Computed values

With PET-OMat-S (machine-learned potential), we obtain for cubic AgCdHfPd [#216] a formation energy of -0.3 eV/atom.
Calculations on Ba2V2Se2OF2 [I4/mmm] (+1.5% uniaxial strain along [100]) with PBEsol+DMFT (remark: not the ground state) yield a largest lasting moment of a d shell in the paramagnet of 2.916 μB and a largest instantaneous moment of a d shell of 3.018 μB.
Calculations on trigonal Al2C2Sr [#164] (biaxial ε_∥ = -1%, (0001) plane) with DFT-LDA yield a calculated smallest direct gap of 1.269 eV.
With revTPSS, we obtain for tetragonal Cu2I4Zn [#111] a hole mass (harmonic mean over directions) of 0.620 m_e.
With DFT-LDA, we obtain for K6O2Se [P-31m] (remark: without LO-TO splitting) a highest zone-center phonon of 322 cm-1.
Calculations on AlB4N5 [I-4] (+4.5% biaxial strain in the (001) plane, other dimensions held) with r2SCAN meta-GGA yield a mean distance to the nearest neighbour of 1.644 Å, a shortest distance from B to its first shell of neighbours of 1.614 Å and a longest distance from B to its first shell of neighbours of 1.670 Å.
With GGA-PBEsol, we obtain for monoclinic GeSe3Sn2 [#8] a lattice constant a of 7.116 Å, a lattice constant b of 4.106 Å, a lattice constant c of 10.13 Å, a density of 6.138 g/cm³, a mean distance to the nearest neighbour of 2.841 Å and a mean distance from Se to its 6 nearest neighbours of 2.913 Å.
Calculations on B2 AlRu [#221] with DFT-LDA yield a volume of 13 Å³/atom. Experimentally, it has a volume of 13.39 Å³/atom (diffraction).
Calculations on cubic CoMnSnTi [#216] with DFT-LDA yield a formation energy of -0.3 eV/atom.
With PET-OMAD-S (machine-learned potential), we obtain for MoRu [Pmma] a volume of 14 Å³/atom.
With HISS, we obtain for zinc-blende CoN a volume of 9 Å³/atom.
Calculations on orthorhombic N4Sn3 [#62] with r2SCAN meta-GGA yield a lowest optical phonon at the zone centre (negative if imaginary) of -76.15 cm⁻¹.